* fcc Al, at 9 GPa: DFT-LDA atomic volume 14.5 Å³ per atom [experiment: Al (Fm-3m) at ambient pressure: volume = 16.41 Å³/atom (diffraction)]
* AsCd₂Li₂N [R3m]: PET-OMat-S (machine-learned potential) atomic volume 17.0 Å³ per atom
* LaYO3 [P3m1], -1.2% biaxial strain in the (0001) plane: rev-vdW-DF2 atomic volume 14.8 Å³ per atom
* GeMoSi₇W₃ [Pm], -2% biaxial strain in the (010) plane: GGA-PBEsol atomic volume 13.1 Å³ per atom
* HfN₄Nb₂Ta [P6̄m2], P-6m2 order with 20% unlike pairs: PET-OMat-S (machine-learned potential) atomic volume 11.0 Å³ per atom
* In₈LaMn₄ [I4/mmm]: PET-OMat-S (machine-learned potential) atomic volume 19.3 Å³ per atom
* ClFeO [P2/c]: DFT-LDA atomic volume 14.9 Å³ per atom [experiment: ClFeO (Pmmn): volume = 16.47 Å³/atom (diffraction)]
* Al₂As₇GaIn₄ [R3m]: MACE-MPA-0 (machine-learned potential) atomic volume 26.9 Å³ per atom
* BiBr₃ [P2₁/c]: DFT-LDA atomic volume 33.5 Å³ per atom [experiment: volume = 33.01 Å³/atom (diffraction)]
* AlCuGa [Fmmm], +1.5% biaxial strain in the (001) plane: GGA-PBEsol atomic volume 14.9 Å³ per atom
* AuSi₃Sr [I4mm], +0.75% biaxial strain in the (001) plane: GGA-PBEsol atomic volume 19.1 Å³ per atom
* AlB₃N₄ [Imm2], at 0.5 GPa: PET-OMat-S+D3(BJ) (machine-learned potential) atomic volume 10.4 Å³ per atom
* cubic double perovskite Ba₂NbO₆Y: PET-MAD-S 1.6 (machine-learned potential) atomic volume 15.1 Å³ per atom [experiment: volume = 14.99 Å³/atom (diffraction)]
* Be3CoO4 [Amm2]: MACE-MPA-0 (machine-learned potential) (remark: not the ground state) atomic volume 8.5 Å³ per atom
* B11 CuTi, +0.75% uniaxial strain along [110]: EAM (force field) atomic volume 14.9 Å³ per atom [experiment: unstrained CuTi (P4/nmm): volume = 14.22 Å³/atom (diffraction)]
* N₄NbO₄Ta₃ [Cm]: MACE-MPA-0 (machine-learned potential) atomic volume 14.0 Å³ per atom
* Ge2SSe [P21/m], -2.4% uniaxial strain along [100]: rev-vdW-DF2 atomic volume 22.0 Å³ per atom
* CdZn3O4 [I-42m]: r2SCAN meta-GGA atomic volume 12.9 Å³ per atom
* InAl2PAs2 [I-4m2]: GGA-PBEsol atomic volume 23.6 Å³ per atom
* C₂SiTi₃ MAX phase, +0.75% biaxial strain in the (11-20) plane: PET-MAD-S 1.6 (machine-learned potential) atomic volume 12.2 Å³ per atom [experiment: unstrained C2SiTi3 (P63/mmc): volume = 11.89 Å³/atom (diffraction)]
* N₆Nb₄TaV [P6̄], +1% uniaxial strain along [1-100]: r2SCAN meta-GGA atomic volume 11.1 Å³ per atom
* HfZrSe4 [I-4m2], -1.5% uniaxial strain along [001]: GGA-PBEsol atomic volume 25.0 Å³ per atom
* As₄DyEuRh₂ [Immm]: PBE+U atomic volume 20.1 Å³ per atom
* zinc-blende SZn: PET-OMAD-S+D3(BJ) (machine-learned potential) atomic volume 18.7 Å³ per atom [experiment: volume = 19.78 Å³/atom (diffraction)]
* AlGa₆InN₈ [P4̄2m], +1% biaxial strain in the (001) plane: GGA-PBEsol atomic volume 11.8 Å³ per atom
* CoO₂Pt delafossite: LDA+U atomic volume 9.8 Å³ per atom
* HfN₄Ti₂Zr [Pmmm], +2.4% biaxial strain in the (100) plane: SevenNet-l3i5 (machine-learned potential) atomic volume 11.3 Å³ per atom
* Ba₂O₆PbZr [I4/m]: GGA-PBEsol atomic volume 15.0 Å³ per atom
* ordered InAs₀.₅Sb₀.₅ [P3m1]: GGA-PBE atomic volume 33.0 Å³ per atom
* cubic perovskite CaHfO₃: GGA-PBE (remark: doubtful) atomic volume 13.8 Å³ per atom
* FTi [Fm3̄m], at 10 GPa: PET-OMat-S (machine-learned potential) atomic volume 11.2 Å³ per atom
* PtSc₂Zn [Fm3̄m]: DFT-LDA atomic volume 17.0 Å³ per atom